Calculated properties

## Pb2HfTiO6 [P4mm]
DFT (PBEsol) results
hole mass (harmonic mean over directions): 0.512 m_e
energy relative to the P4/mmm structure: -33.54 meV/atom

## cubic tin nitride [I-43d]
HSEsol results
theoretical band gap: 1.27 eV
experiment: Sn3N4 (γ, spinel, Fd-3m): band gap = 1.55 eV

## orthorhombic ZrSi3C2Ge2 [Cmm2], pressurized to 5 GPa
DFT-LDA results
density of states within about 0.2 eV of the Fermi level: 0.251 states/eV per atom

## HfTiO4 [Pc]
SevenNet-l3i5 (machine-learned potential) results
remark: doubtful
volume: 11.3 Å³/atom

## rhombohedral W2MoN3 [R3], +0.8% equibiaxial strain in (0001)
DFT (PBEsol) results
volume: 11.7 Å³/atom

## monoclinic Co2Pd2GeSi3 [Pm]
PET-OMat-S (machine-learned potential) results
volume: 13.7 Å³/atom

## Mo5W3 [Im-3m]
BLYP results
remark: doubtful: it includes the strain energy of another functional's geometry
energy of formation: 0.02 eV/atom

## tetragonal SrAl2ZrO6 [P4/mmm], pressurized to 6 GPa
r2SCAN+D3(BJ) results
hole mass (harmonic mean over directions): 0.802 m_e

## trigonal VHfTaC3 [P-3m1], uniaxial strain ∥ [0001]: -1.6%
PET-OMat-S (machine-learned potential) results
volume: 10.8 Å³/atom

## GeSi3C3Sn [P3m1], -0.8% uniaxial strain along [11-20]
DFT (PBE) results
mean transverse strain: 0.188 %

## tetragonal Ba2SrTi3O9 [P4mm]
vdW-DF results
theoretical smallest direct gap: 2.183 eV

## orthorhombic CdHg2Te3 [Imm2]
PET-OMat-S (machine-learned potential) results
volume: 36.8 Å³/atom

## tetragonal TlGaSb2 [P-4m2]
DFT (PBEsol) results
elastic constant C44: 25.33 GPa
Poisson's ratio (Hill average): 0.298
longitudinal speed of sound in a polycrystal: 3.232 km/s
transverse speed of sound in a polycrystal: 1.732 km/s
elastic Debye temperature: 180.6 K

## trigonal WMoS2Se2 [P-3m1], +1% [1-100] uniaxial strain, lateral dimensions fixed
r2SCAN+D3(BJ) results
theoretical band gap: 0.55 eV
experiment: WMoS2Se2 (alloy, P63/mmc): optical gap = 1.74 eV (nanostructure, UV-Vis absorbance)

## orthorhombic Zn3SeTe2 [Imm2]
Stillinger-Weber (force field) results
lowest optical phonon at the zone centre (negative if imaginary): 76.45 cm⁻¹

## monoclinic ZrGeSiN4 [Cm]
DFT (PBEsol) results
lowest optical phonon at the zone centre (negative if imaginary): -47.59 cm⁻¹

## tetragonal tantalum disilicide [I4/mmm]
DFT (PBE) results
density: 8.891 g/cm³
mean distance to the nearest neighbour: 2.688 Å
lattice constant a: 3.284 Å
lattice constant c: 8.214 Å
mean distance from the Ta site to its 10 nearest neighbours: 2.707 Å
experiment: TaSi2 (C40, P6222): density = 9.07 g/cm³

## rock-salt InSe [Fm-3m]
MACE-MPA-0 (machine-learned potential) results
volume: 26.5 Å³/atom

## tetragonal lithium indium oxide [I4_1/amd], +2.4% equibiaxial strain in (001)
DFT (PBEsol) results
static permittivity: 25.6

## HfTa2ZrSi4 [Pmm2], +1% biaxial strain in the (001) plane
r2SCAN meta-GGA results
lattice constant a: 3.072 Å
lattice constant b: 8.592 Å
lattice constant c: 5.152 Å
density: 9.086 g/cm³
mean distance to the nearest neighbour: 2.732 Å
shortest distance from Si to its first shell of neighbours: 2.692 Å

## rhombohedral BTO [R3m], (0001)-plane biaxial strain: +3%, cell clamped out of plane
PET-MAD-S 1.6+D3(BJ) (machine-learned potential) results
energy relative to the unstrained cell: 21.08 meV/atom
mean in-plane stress, positive in tension: 8.057 GPa

## cubic yttrium trialuminide [Fm-3m]
r2SCAN meta-GGA results
density of states within about 0.2 eV of the Fermi level: 0.549 states/eV per atom

## rutile cobalt fluoride
MACE-MPA-0 (machine-learned potential) results
remark: without LO-TO splitting
top optical phonon: 409 cm-1

## tetragonal MgMnTe2 [P-4m2]
DFT (PBE) results
energy of formation: -0.51 eV/atom

## monoclinic Zr8C3N5 [C2/m], C2/m atomic arrangement with 46% mixed pairs
PET-OMat-S (machine-learned potential) results
volume: 12.5 Å³/atom

## monoclinic IrPtSi2 [P2_1/m], +0.75% equibiaxial strain in (001)
DFT (PBE) results
density of states within about 0.2 eV of the Fermi level: 0.140 states/eV per atom
energy relative to the unstrained cell: 1.792 meV/atom
mean in-plane stress, positive in tension: 2.572 GPa

## orthorhombic W2In2BC [Amm2]
MACE-MPA-0 (machine-learned potential) results
energy of formation: 0.31 eV/atom

## Hg4CdTe5 [Imm2]
MACE-MPA-0+D3(BJ) (machine-learned potential) results
remark: without LO-TO splitting
top optical phonon: 142 cm-1
experiment: Hg0.8Cd0.2Te (alloy, F-43m): highest zone-centre phonon = 152 cm⁻¹ (film, 300 K, far-infrared reflectivity)

## FeBi2O4 [P4/ncc]
PBE+U results
energy of formation: -1.60 eV/atom

## tetragonal TiIrSi2 [P4/mmm]
DFT (PBEsol) results
energy of formation: -0.56 eV/atom

## GeSi7 [R3m], -4.5% biaxial strain in the (0001) plane
PET-OMAD-S (machine-learned potential) results
volume: 19.0 Å³/atom

## GeSi3O8 [P2/m], -1% biaxial strain in the (010) plane
CHGNet 0.3.0 (machine-learned potential) results
volume: 8.3 Å³/atom